First-principles data

## TaNbCN in Pmm2
PET-OMat-S (machine-learned potential) results
remark: without LO-TO splitting
highest phonon wavenumber at q = 0 (without LO–TO splitting): 624 cm⁻¹

## magnesium zinc oxide (Mg5ZnO6) in P2/m
DFT (PBE) results
remark: without LO-TO splitting
highest phonon wavenumber at q = 0 (without LO–TO splitting): 614 cm⁻¹

## silver barium gallium fluoride (AgBaGaF6) in P312
DFT (PBE) results
remark: without LO-TO splitting
highest phonon wavenumber at q = 0 (without LO–TO splitting): 489 cm⁻¹

## Ta4TiNbC2N4 in P3m1
MACE-MPA-0 (machine-learned potential) results
remark: without LO-TO splitting
highest phonon wavenumber at q = 0 (without LO–TO splitting): 496 cm⁻¹

## molybdenum titanium nitride (MoTi7N8) in P2/m
GFN1-xTB (tight binding) results
remark: without LO-TO splitting
highest phonon wavenumber at q = 0 (without LO–TO splitting): 439 cm⁻¹

## magnesium zinc oxide (Mg2ZnO3) in P-3m1, +2% equibiaxial strain in (0001), other strain components zero
DFT (PBEsol) results
remark: without LO-TO splitting
highest phonon wavenumber at q = 0 (without LO–TO splitting): 590 cm⁻¹

## rock-salt PbTe, ε_biax = +0.8% in the (111) plane
DFT-LDA results
remark: without LO-TO splitting
highest phonon wavenumber at q = 0 (without LO–TO splitting): 48 cm⁻¹
measured: unstrained PbTe (rocksalt, Fm-3m): highest zone-centre phonon = 31.46 cm⁻¹ (296 K, inelastic neutron scattering)

## Zn3SiO5 in P4/nmm
MACE-MPA-0 (machine-learned potential) results
remark: without LO-TO splitting
highest phonon wavenumber at q = 0 (without LO–TO splitting): 946 cm⁻¹